Simulation summary

Ca₂Co₂Cu in Immm, #71, collinear up-up-down state; PBEsol; magnetic moment per atom: 0.1 Bohr magnetons per atom
K₄Na₂SbBi in P-6m2, #187, -2.4% [1-100] uniaxial strain; HSE06; computed VBM–CBM gap: 0.6 eV
Ga₂Te₂S₃ in C2/m, #12; r2SCAN+D3(BJ) (remark: doubtful); hole effective mass (harmonic mean over directions): 0.229 mₑ
Ca₂Ni₆Cu₃Ag in Imm2, #44, +1.5% [001] uniaxial strain; PBEsol; computed VBM–CBM gap: 0.0 eV
WTiMoS₆ in P3m1, #156; PBEsol+DMFT; highest long-lived on-site d-electron moment in the paramagnetic (PM) phase: 0.063 μB; maximum equal-time d-shell moment: 1.734 μB; quasi-particle mass in units of the bare band mass: 1.073
CoPdSi₂ in P2₁, #4; PBEsol; E_form: -0.5 eV per atom
CaOsFeP₂ in I-4m2, #119; PBEsol; near-Fermi-level density of states (DOS, window half-width ≈ 0.2 eV): 0.407 states/eV per atom; GH: 92.03 GPa; Young's modulus (Voigt–Reuss–Hill average): 221.3 GPa; c11: 303.1 GPa; c12: 110.3 GPa; c13: 60.16 GPa
Ba2MoAgO6 in C2/m; MACE-MPA-0 (machine-learned potential); volume per atom: 15 Å³/atom
SiSn in P3m1, #156; GW (G0W0@HSE06); computed min. direct gap: 0.950 eV
LuCu2Ni2In in P-4m2; PET-OMat-S (machine-learned potential); volume per atom: 15 Å³/atom
Ge3Bi2Te6 in R-3m; r2SCAN+rVV10; computed min. direct gap: 0.710 eV; vs lab value: band gap 0.24 eV (0 K)
GaBNSb in P3m1, #156, under 4.5 GPa pressure; LDA; near-Fermi-level density of states (DOS, window half-width ≈ 0.4 eV): 0.145 states/eV per atom
Cd₅MnPt₆ in Immm, #71; r2SCAN; isotropic aggregate VP: 3.976 km/s; isotropic aggregate VS: 1.940 km/s; Debye characteristic temperature from elastic data: 253.9 K
FeSbTe in P2₁/c, #14, +0.75% [100] uniaxial strain; HSE06; lattice constant a: 6.480 Å; b-axis lattice constant: 6.339 Å; c-axis length: 6.456 Å; density ρ: 8.460 g/cm³; mean nearest-neighbor separation: 2.506 Å; minimum first-shell distance around Fe: 2.462 Å; vs lab value: unstrained FeSbTe (arsenopyrite type, P21/c): density 7.97 g/cm³ (298 K, X-ray density)
SrCaNI in P63mc; r2SCAN; electron band mass: 0.68 mₑ
In₂ScAlO₆ in C2/m, #12; CAM-B3LYP; computed min. direct gap: 6.392 eV
C₂₀F₁₈N₄ in P-1, #2; HSE06+D3(BJ); computed min. direct gap: 2.956 eV
BaSr₃O₈ in Fmmm, #69, -1% [001] uniaxial strain; PET-OMAD-S (machine-learned potential); strain-induced change in total energy: 0.917 meV per atom; uniaxial stress (+ tensile, − compressive): -1.877 GPa
Cs4TaNb3N8 in P-4; PBEsol; volume per atom: 21 Å³/atom
Ti₂Au₂C in R-3m, #166; MACE-MPA-0 (machine-learned potential); E_form: -0.6 eV per atom
CrFePt₆ in P4/mmm, #123, biaxial ε∥ = -1.6%, (110) plane; r2SCAN; (110) out-of-plane strain: 1.888 %
wurtz-kesterite Ag₂ZnSiS₄; PBEsol; volume per atom: 20 Å³/atom
C₂H₆Br₂SSe in P2₁/c, #14, under 1 GPa pressure; rVV10; volume per atom: 14 Å³/atom; vs lab value: C2H6Br2SSe (P21/c) at ambient pressure: volume 14.88 Å³/atom (100 K, diffraction)
CaLaSe₂ in P4/mmm, #123, +1.5% biaxial strain in (001), no Poisson relaxation; r2SCAN+SOC; near-Fermi-level density of states (DOS, window half-width ≈ 0.2 eV): 0.366 states/eV per atom; Fermi velocity averaged over the Fermi surface: 6.710 10⁵ m/s; strain-induced change in total energy: 6.227 meV per atom; avg. in-plane stress (+ = tension): 2.306 GPa
La₂PdAuO₆ in R-3, #148; PBEsol; near-Fermi-level density of states (DOS, window half-width ≈ 0.2 eV): 0.410 states/eV per atom
CdHg₄S₂Se₃ in Imm2, #44; Stillinger-Weber (force field); GH: 23.22 GPa; Young's modulus (Voigt–Reuss–Hill average): 61.36 GPa; Poisson's ratio (Voigt–Reuss–Hill average): 0.321; isotropic aggregate VP: 3.423 km/s; isotropic aggregate VS: 1.756 km/s; Debye characteristic temperature from elastic data: 195.6 K
C₅H₅Cl₃Ti in P2₁/m, #11, under 1 GPa pressure; HSE06+D3(BJ); computed min. direct gap: 3.772 eV
YZnAl in P63/mmc, -2.4% biaxial strain in the (0001) plane; r2SCAN; volume per atom: 20 Å³/atom
Mg₂CdCu₄O₇ in R3m, #160; PBEsol; E_form: -1.1 eV per atom
C₁₀H₂₄N₂NiO₆ in C2, #5; HISS; magnetic moment per atom: 0.0 Bohr magnetons per atom
NbAg₃ in Pm-3m, #221; PBEsol; near-Fermi-level density of states (DOS, window half-width ≈ 0.2 eV): 2.146 states/eV per atom; Fermi velocity averaged over the Fermi surface: 1.849 10⁵ m/s
FrCrF6 in R-3m, spins alternating (10-11) planes; PBEsol; maximum spin magnetic moment on a single atom: 0.974 μB; ΔE vs. ferromagnetic start: 7.33 meV per Cr atom